[PET-MAD-S 1.6 (machine-learned potential)] TiPtSn [P63/mmc, hexagonal]: Voigt–Reuss–Hill shear modulus = 47.27 GPa, modulus of elasticity (Hill average) = 128.5 GPa, C11 = 241.5 GPa, C12 = 174.3 GPa, C13 = 92.93 GPa, C33 = 200.7 GPa
[evGW0@r²SCAN] Ca3SiO [Pnma], at 1.5 GPa: calculated smallest direct gap = 0.878 eV; vs measured: Ca3SiO (Pnma) at ambient pressure: band gap 0.87 eV (powder, diffuse reflectance)
[HSE06] NaCu2LaSb2 [P-3m1, trigonal]: calculated band gap = 0.0 eV
[PBEsol] LaZnAlGaPb [P4mm, tetragonal]: DOS near EF (about ±0.4 eV) = 0.483 states/eV per atom
[HSE06+D3] Mo3Se4Te2 [P3m1, trigonal], under an applied pressure of 2 GPa: volume = 21 Å³ per atom
[PET-MAD-S 1.6 (machine-learned potential)] Ca3Ag2Ga [P4/mmm, tetragonal]: formation enthalpy = -0.4 eV/atom
[HSE06] Au2AgIn [I4/mmm]: C13 = 108.1 GPa, C33 = 116.7 GPa, C44 = 44.64 GPa, Poisson's ratio (Voigt–Reuss–Hill average) = 0.422, polycrystalline longitudinal sound velocity = 3.077 km s⁻¹, transverse acoustic velocity vT in polycrystalline form = 1.133 km s⁻¹
[LAK] Ag2MnTeO6 [R3, rhombohedral]: maximum atom-resolved spin moment = 2.929 μB
[LDA] 15R-ZnS (remark: doubtful: it includes the strain energy of another functional's geometry): relative energy E_rel (reference: P3m1 structure) = 0.80 meV atom⁻¹
[HSE12s] AlW5 [C2/m, monoclinic]: volume = 16 Å³ per atom
[r²SCAN+rVV10] PbSi2C2 [R3m, rhombohedral]: formation enthalpy = 0.5 eV/atom
[HSE06] SnGaF5 [C2/c, monoclinic]: calculated smallest direct gap = 4.992 eV, median optical transition energy E_med = 9.220 eV